IrLa in P63/mmc, #194 was studied in DFT-r2SCAN, where its unscreened Drude plasma energy equals 3.29 eV, its minimum principal-axis bare plasma energy ħω_p,min equals 3.15 eV, its first (lowest) plasmon energy equals 9.79 eV, its solar absorptance at zero transmittance equals 51 %, its visible light transmission (VLT) through a 10 nm film equals 25 % and its hyperbolic spectral bandwidth Δ(ħω) equals 0.00 eV.

Within DFT-r2SCAN, Zn6CuSr in P4/mmm, #123 is found to have an unscreened Drude plasma energy of 6.50 eV, a minimum principal-axis bare plasma energy ħω_p,min of 5.71 eV, a first (lowest) plasmon energy of 11.06 eV, a localized surface plasmon resonance quality factor −ε1/ε2 at 633 nm of 1.9, a solar absorptance at zero transmittance of 20 % and a visible light transmission (VLT) through a 10 nm film of 28 %.

Within DFT-r2SCAN, Li3Cu2Ge2 in R-3m is found to have an unscreened Drude plasma energy of 5.92 eV, a minimum principal-axis bare plasma energy ħω_p,min of 5.32 eV, a first (lowest) plasmon energy of 15.42 eV, a localized surface plasmon resonance quality factor −ε1/ε2 at 633 nm of 0.96, a solar absorptance at zero transmittance of 35 % and a visible light transmission (VLT) through a 10 nm film of 52 %.

MgZnGa2 in P4/mmm was studied in DFT-r2SCAN, where its unscreened Drude plasma energy equals 10.47 eV, its minimum principal-axis bare plasma energy ħω_p,min equals 9.92 eV, its first (lowest) plasmon energy equals 13.47 eV, its localized surface plasmon resonance quality factor −ε1/ε2 at 633 nm equals 1.5, its solar absorptance at zero transmittance equals 14 % and its visible light transmission (VLT) through a 10 nm film equals 11 %.

AuPtLa in Imm2, #44 was studied in DFT-r2SCAN, where its unscreened Drude plasma energy equals 3.68 eV, its minimum principal-axis bare plasma energy ħω_p,min equals 3.36 eV, its first (lowest) plasmon energy equals 11.77 eV, its solar absorptance at zero transmittance equals 48 %, its visible light transmission (VLT) through a 10 nm film equals 33 % and its hyperbolic spectral bandwidth Δ(ħω) equals 0.00 eV.

Within r²SCAN+rVV10, CaLa2CBi in P4/mmm is found to have an unscreened Drude plasma energy of 3.06 eV, a minimum principal-axis bare plasma energy ħω_p,min of 2.89 eV, a first (lowest) plasmon energy of 7.62 eV, a solar absorptance at zero transmittance of 61 %, a visible light transmission (VLT) through a 10 nm film of 44 % and a hyperbolic spectral bandwidth Δ(ħω) of 0.00 eV.

Within DFT-r2SCAN, AlGaZnSc in Pmmm, #47 is found to have an unscreened Drude plasma energy of 5.73 eV, a minimum principal-axis bare plasma energy ħω_p,min of 5.60 eV, a first (lowest) plasmon energy of 14.69 eV, a solar absorptance at zero transmittance of 39 %, a visible light transmission (VLT) through a 10 nm film of 13 % and a hyperbolic spectral bandwidth Δ(ħω) of 0.00 eV.

Al3V12C8 in P63/mcm, #193 was studied in DFT-r2SCAN, where its unscreened Drude plasma energy equals 2.73 eV, its minimum principal-axis bare plasma energy ħω_p,min equals 1.10 eV, its first (lowest) plasmon energy equals 12.99 eV, its solar absorptance at zero transmittance equals 46 %, its visible light transmission (VLT) through a 10 nm film equals 21 % and its hyperbolic spectral bandwidth Δ(ħω) equals 0.00 eV.

Within DFT-r2SCAN, SrPd4Sn2 in I4/mcm is found to have an unscreened Drude plasma energy of 4.24 eV, a minimum principal-axis bare plasma energy ħω_p,min of 3.78 eV, a first (lowest) plasmon energy of 9.27 eV, a localized surface plasmon resonance quality factor −ε1/ε2 at 633 nm of 0.50, a solar absorptance at zero transmittance of 40 % and a visible light transmission (VLT) through a 10 nm film of 44 %.

Within DFT-r2SCAN, C40 tantalum disilicide is found to have an unscreened Drude plasma energy of 3.65 eV, a minimum principal-axis bare plasma energy ħω_p,min of 3.34 eV, a first (lowest) plasmon energy of 21.19 eV, a solar absorptance at zero transmittance of 50 %, a visible light transmission (VLT) through a 10 nm film of 19 % and a hyperbolic spectral bandwidth Δ(ħω) of 0.00 eV. Experiment gives it a plasma energy of 2.6 eV (Drude fit to optical constants).

Within DFT-r2SCAN, Pd5GeBi in P4/mmm, #123 is found to have an unscreened Drude plasma energy of 4.19 eV, a minimum principal-axis bare plasma energy ħω_p,min of 4.09 eV, a first (lowest) plasmon energy of 19.58 eV, a localized surface plasmon resonance quality factor −ε1/ε2 at 633 nm of 0.33, a solar absorptance at zero transmittance of 38 % and a visible light transmission (VLT) through a 10 nm film of 24 %.

Within DFT-r2SCAN, Y5SiSe4 in I4/m, #87 is found to have an unscreened Drude plasma energy of 4.61 eV, a minimum principal-axis bare plasma energy ħω_p,min of 4.36 eV, a first (lowest) plasmon energy of 1.70 eV, a width Δ(ħω) of the transparency band above the plasmon of 0.00 eV, a solar absorptance at zero transmittance of 52 % and a visible light transmission (VLT) through a 10 nm film of 60 %.

Within DFT-r2SCAN, Pt6MgSb in P4/mmm, #123 is found to have an unscreened Drude plasma energy of 3.38 eV, a first (lowest) plasmon energy of 22.82 eV, a solar absorptance at zero transmittance of 41 %, a visible light transmission (VLT) through a 10 nm film of 12 %, a hyperbolic spectral bandwidth Δ(ħω) of 0.00 eV and an interband ε2 averaged over 800–2500 nm of 30.

Within r²SCAN+rVV10, BiY5Sb4 in Immm, #71 is found to have an unscreened Drude plasma energy of 2.22 eV, a first (lowest) plasmon energy of 14.96 eV, a solar absorptance at zero transmittance of 60 %, a visible light transmission (VLT) through a 10 nm film of 35 %, a hyperbolic spectral bandwidth Δ(ħω) of 0.00 eV and an interband ε2 averaged over 800–2500 nm of 8.3.

Within DFT-r2SCAN, Rh3Mg5 in I4/mmm, #139 is found to have an unscreened Drude plasma energy of 4.83 eV, a first (lowest) plasmon energy of 13.97 eV, a localized surface plasmon resonance quality factor −ε1/ε2 at 633 nm of 0.71, a solar absorptance at zero transmittance of 35 %, a visible light transmission (VLT) through a 10 nm film of 35 % and a hyperbolic spectral bandwidth Δ(ħω) of 0.00 eV.

Within DFT-r2SCAN, Ni2As in Cmc21, #36 is found to have an unscreened Drude plasma energy of 2.95 eV, a minimum principal-axis bare plasma energy ħω_p,min of 2.81 eV, a first (lowest) plasmon energy of 20.22 eV, a localized surface plasmon resonance quality factor −ε1/ε2 at 633 nm of 0.18, a solar absorptance at zero transmittance of 41 % and a visible light transmission (VLT) through a 10 nm film of 23 %.

CsCl-type TcTi was studied in DFT-r2SCAN, where its unscreened Drude plasma energy equals 7.74 eV, its first (lowest) plasmon energy equals 11.09 eV, its solar absorptance at zero transmittance equals 36 %, its visible light transmission (VLT) through a 10 nm film equals 22 % and its interband ε2 averaged over 800–2500 nm equals 26.

CoFeV in I4mm, #107 was studied in DFT-r2SCAN, where its unscreened Drude plasma energy equals 4.73 eV, its minimum principal-axis bare plasma energy ħω_p,min equals 3.90 eV, its first (lowest) plasmon energy equals 15.56 eV, its solar absorptance at zero transmittance equals 43 %, its visible light transmission (VLT) through a 10 nm film equals 19 % and its hyperbolic spectral bandwidth Δ(ħω) equals 0.00 eV.

Within DFT-r2SCAN, AgCuYCa in F-43m, #216 is found to have an unscreened Drude plasma energy of 5.55 eV, a first (lowest) plasmon energy of 11.02 eV, a localized surface plasmon resonance quality factor −ε1/ε2 at 633 nm of 0.28, a solar absorptance at zero transmittance of 35 %, a visible light transmission (VLT) through a 10 nm film of 49 % and an interband ε2 averaged over 800–2500 nm of 14.

Ga4AuIr3Ca2 in P-4m2, #115 was studied in DFT-r2SCAN, where its unscreened Drude plasma energy equals 4.02 eV, its minimum principal-axis bare plasma energy ħω_p,min equals 3.52 eV, its first (lowest) plasmon energy equals 14.36 eV, its localized surface plasmon resonance quality factor −ε1/ε2 at 633 nm equals 0.41, its solar absorptance at zero transmittance equals 36 % and its visible light transmission (VLT) through a 10 nm film equals 26 %.

Al3Au2Ba in Cmcm, #63 was studied in DFT-r2SCAN, where its unscreened Drude plasma energy equals 3.03 eV, its minimum principal-axis bare plasma energy ħω_p,min equals 2.26 eV, its first (lowest) plasmon energy equals 11.65 eV, its localized surface plasmon resonance quality factor −ε1/ε2 at 633 nm equals 0.06, its solar absorptance at zero transmittance equals 41 % and its visible light transmission (VLT) through a 10 nm film equals 17 %.

Within DFT-r2SCAN, AgSr2GeSi2 in Fmmm, #69 is found to have an unscreened Drude plasma energy of 1.61 eV, a minimum principal-axis bare plasma energy ħω_p,min of 1.28 eV, a first (lowest) plasmon energy of 12.59 eV, a solar absorptance at zero transmittance of 59 %, a visible light transmission (VLT) through a 10 nm film of 26 % and a hyperbolic spectral bandwidth Δ(ħω) of 0.00 eV.

Within DFT-r2SCAN, Hf2CrPd in P4/mmm is found to have an unscreened Drude plasma energy of 4.67 eV, a minimum principal-axis bare plasma energy ħω_p,min of 4.61 eV, a first (lowest) plasmon energy of 13.21 eV, a localized surface plasmon resonance quality factor −ε1/ε2 at 633 nm of 0.07, a solar absorptance at zero transmittance of 43 % and a visible light transmission (VLT) through a 10 nm film of 25 %.

Within DFT-r2SCAN, Pd7InS2 in I4/mmm is found to have an unscreened Drude plasma energy of 3.40 eV, a minimum principal-axis bare plasma energy ħω_p,min of 3.17 eV, a first (lowest) plasmon energy of 14.95 eV, a localized surface plasmon resonance quality factor −ε1/ε2 at 633 nm of 0.24, a solar absorptance at zero transmittance of 40 % and a visible light transmission (VLT) through a 10 nm film of 27 %.